Computed values

crystal	space group	system	experiment	functional	remark	result
trigonal ordered Sc₀.₂₅In₀.₇₅N	P3m1	-	-	PBEsol	without LO-TO splitting	ω_max(Γ) 615 cm⁻¹
ScAu2	I4/mmm	-	formation enthalpy -250.2 kJ/mol (high-temperature direct synthesis calorimetry)	PET-OMAD-S (machine-learned potential)	-	formation enthalpy -0.85 eV per atom
trigonal Zr₂CP	P3̄m1	-	-	PBEsol	-	density 6.126 g/cm^3; mean distance to the closest neighbouring atom 2.419 Å; cell parameter a 3.413 Å; unit-cell edge length c 6.056 Å; average of the 6 shortest interatomic distances from the P site 2.639 Å
wurtzite InN	P63mc	+3.6% biaxial strain in the (0001) plane	-	r2SCAN	-	energy relative to the unstrained structure 30.27 meV per atom; ⟨σ∥⟩ (tension positive) 8.352 GPa